Y2ScInN4 in Cmmm, -2% uniaxial strain along [010] by DFT-r2SCAN -> lattice constant a 6.745 Å, lattice constant b 9.339 Å, lattice constant c 3.389 Å, density 6.124 g/cm³, mean distance to the nearest neighbour 2.318 Å, shortest distance from In to its first shell of neighbours 2.405 Å
AgCuAl$_{2}$O$_{4}$ in P$\bar{6}$m2, +0.5% biaxial strain in the (0001) plane by DFT-r2SCAN -> lattice constant a 2.877 Å, lattice constant c 11.77 Å, density 5.698 g/cm³, mean distance to the nearest neighbour 1.920 Å, shortest distance from O to its first shell of neighbours 1.864 Å, longest distance from O to its first shell of neighbours 2.111 Å
Ba$_{3}$As$_{2}$P$_{4}$N$_{8}$O$_{6}$ in P$\bar{1}$, +2.4% uniaxial strain along [001] by DFT-r2SCAN -> lattice constant a 6.375 Å, lattice constant b 7.491 Å, lattice constant c 7.709 Å, density 4.644 g/cm³, mean distance to the nearest neighbour 1.756 Å, shortest distance from Ba to its first shell of neighbours 2.748 Å
scheelite-type KTcO4 in I41/a by DFT-PBEsol -> lattice constant a 5.654 Å, lattice constant c 12.59 Å, density 3.316 g/cm³, mean distance to the nearest neighbour 1.890 Å; vs expt.: a = 5.654 Å (scheelite, X-ray diffraction)
Mg$_{2}$Ga in P6$_{3}$/mmc by DFT-r2SCAN -> lattice constant a 3.189 Å, lattice constant c 13.91 Å, density 3.207 g/cm³, mean distance to the nearest neighbour 2.862 Å; vs expt.: Mg2Ga (P-62c): density 3.25 g/cm³ (single crystal, X-ray density)
VTe2 in R3m by r2SCAN+D3(BJ) -> lattice constant a 3.614 Å, lattice constant c 20.50 Å, density 6.579 g/cm³, mean distance to the nearest neighbour 2.705 Å
β′-molybdenum(VI) oxide, +1% biaxial strain in the (001) plane by DFT-PBEsol -> lattice constant a 7.330 Å, lattice constant b 7.724 Å, lattice constant c 10.74 Å, density 4.300 g/cm³, mean distance to the nearest neighbour 1.769 Å, shortest distance from Mo to its first shell of neighbours 1.733 Å; vs expt.: MoO3 (P21/c): a = 7.425 Å (neutron powder diffraction, on the paper's own axes); unstrained MoO3 (molybdite, Pnma): density 4.71 g/cm³ (299 K, X-ray density)
Fe$_{2}$Co in P$\bar{3}$m1, +3% biaxial strain in the (0001) plane by DFT-r2SCAN -> lattice constant a 4.129 Å, lattice constant c 4.861 Å, density 7.895 g/cm³, mean distance to the nearest neighbour 2.429 Å, shortest distance from Fe to its first shell of neighbours 2.429 Å, longest distance from Fe to its first shell of neighbours 2.521 Å